First-principles data

PBEsol+DMFT gives W2Mo2Te3S3Se2 (space group Pm) a largest long-lived d-shell local moment in the paramagnetic state of 0.048 μ_B and a largest instantaneous d-shell moment m$_{inst}$ of 1.760 μ_B.
PBEsol predicts that Na$_{2}$SiSeO$_{6}$ (space group #146) ((11$\bar{2}$0)-plane biaxial strain: +1.5%) has an E$_{strain}$ of 2.913 meV per atom and a direction-averaged in-plane stress σ$_{ip}$ (positive for tension) of 2.838 GPa.
PBEsol predicts that Hf$_{2}$Ge (space group #140) (+1.5% [100] uniaxial strain) has an average volume per atom of 18.9 Å3/atom.
r2SCAN gives Ca$_{2}$La$_{2}$Ru (space group #123) an average volume per atom of 35.7 Å3/atom.
PET-OMAD-S (machine-learned potential) gives AgCu$_{5}$ (space group #123) (+1.5% [110] uniaxial strain, lateral dimensions fixed) an E$_{strain}$ of 1.692 meV per atom and a stress along the uniaxial loading direction (positive for tension) of 2.889 GPa.
PBEsol gives Ba$_{4}$Li$_{3}$AgSb$_{4}$ (space group #44) (remark: doubtful) an electron band mass of 0.31 m_e.
r2SCAN gives MgAl$_{2}$B$_{2}$O$_{7}$ (space group #155) an average volume per atom of 11.8 Å3/atom.
PBEsol gives rock-salt CaTe (space group Fm-3m) (+1.5% biaxial strain in the (110) plane) a computed E$_{gap}$ of 1.29 eV. In the lab, unstrained CaTe (Fm-3m) shows an optical gap of 4.1 eV.